Simulation summary

[r2SCAN+D3(BJ)] HfZrPdS6 (P1), (010) plane strained biaxially by +1%: calculated lowest direct bandgap = 1.068 eV
[PBEsol] Co2Ir3NiAl6 (Pm): DOS within ~0.4 eV of EF = 0.391 states/eV per atom, spin polarization ratio near the Fermi energy = 2.02 %, largest local magnetic moment (spin contribution) = 0.198 Bohr magnetons
[HSE06] ordered Mg0.375Hg0.125Zn0.5Se (P3m1): average electron effective mass = 0.15 m₀
[SevenNet-0 (machine-learned potential)] PdCu2Te6 (P-31m) (remark: without LO-TO splitting): top zone-centre optical mode = 144 1/cm
[TM] WCo2Al (Fm-3m), lattice fixed to that of TaCo2Al: net magnetization = 0.72 μB/atom
[HSE06] ordered Al0.5Ga0.5N (P3m1), uniaxial [11-20] strain of -1.2%: cell parameter a = 3.133 Å, c lattice constant = 15.37 Å, mass density = 4.795 g/cm3, mean distance to the closest neighbouring atom = 1.902 Å, shortest Ga–neighbor distance in the first coordination shell = 1.921 Å, d_max from Ga to its first coordination shell = 1.955 Å
[HSE06@PBE] InAl5N6 (P3m1), -2% biaxial strain in the (0001) plane: calculated lowest direct bandgap = 2.432 eV
[LDA] FeCo2PtN (P4/mmm), +1% biaxial strain in the (001) plane: net magnetization = 1.12 μB/atom
[SevenNet-0 (machine-learned potential)] Na3SiTe3 (C2/m): V/N = 31.7 Å^3/atom; vs lab value: Na3SiTe3 (P21/c): volume = 30.87 Å³/atom (diffraction)
[HSE06] Ba2Fe2OSe2Br2 (I4/mmm): formation energy per atom = -1.61 eV per atom
[PBEsol] Sc3Cu2Ag3 (P-62m) (remark: without LO-TO splitting): top zone-centre optical mode = 230 1/cm
[PET-OMat-S (machine-learned potential)] Ni3AuIn2 (P6/mmm): frequency of the lowest Γ-point optical mode (negative values denote imaginary frequencies) = 32.95 1/cm
[PBEsol] Zr2NbMn2 (Immm): formation energy per atom = -0.10 eV per atom
[HSE06] Pb7SnS6Se2 (C2/m), -1.5% biaxial strain in the (100) plane: cell parameter a = 14.27 Å, lattice constant b = 4.176 Å, c lattice constant = 14.48 Å, mass density = 7.498 g/cm3, mean distance to the closest neighbouring atom = 2.953 Å, shortest Se–neighbor distance in the first coordination shell = 3.027 Å
[LDA (VWN)] Y2Pt4ZnGa3 (P-4m2): DOS within ~0.2 eV of EF = 0.440 states/eV per atom
[v2-sregTM] TiPt2SSe5 (P3m1), +1% biaxial strain in the (0001) plane: DOS within ~0.2 eV of EF = 0.178 states/eV per atom